La4Ni3O8 (I4/mmm): calculated and measured properties

### Néel temperature
| source | value | notes |
|---|---|---|
| r2SCAN | 300 K | calculated |
| experiment | 105 K | from the heat capacity |

### Volume
| source | value | notes |
|---|---|---|
| HSE06 | 13.61 Å³/atom | calculated |
| r²SCAN+rVV10 | 13.49 Å³/atom | calculated |
| r2SCAN | 13.54 Å³/atom | calculated |
| MACE-MPA-0 (machine-learned potential) | 14.38 Å³/atom | calculated |
| PBE | 13.81 Å³/atom | calculated |
| r²SCAN+U | 13.86 Å³/atom | calculated |
| PET-OMAD-S (machine-learned potential) | 13.29 Å³/atom | calculated |
| PBEsol | 13.19 Å³/atom | calculated |
| CHGNet 0.3.0 (machine-learned potential) | 13.84 Å³/atom | calculated |
| experiment | 13.72 Å³/atom | diffraction |

### Lattice constant a
| source | value | notes |
|---|---|---|
| PBEsol | 3.896 Å | calculated |
| r2SCAN | 3.934 Å | calculated |
| PBE | 3.966 Å | calculated |
| experiment | 3.971 Å | diffraction |
| experiment | 3.963 Å | 15 K, neutron powder diffraction |
| experiment | 3.97 Å | single crystal, 295 K, synchrotron single-crystal XRD |

### Lattice constant c
| source | value | notes |
|---|---|---|
| PBEsol | 26.07 Å | calculated |
| r2SCAN | 26.23 Å | calculated |
| PBE | 26.32 Å | calculated |
| experiment | 26.037 Å | 15 K, neutron powder diffraction |
| experiment | 26.106 Å | diffraction |

### Bulk modulus
| source | value | notes |
|---|---|---|
| r²SCAN+U | 142 GPa | calculated |
| r²SCAN+rVV10 | 154 GPa | calculated |
| experiment | 134 GPa | synchrotron powder XRD in a diamond anvil cell |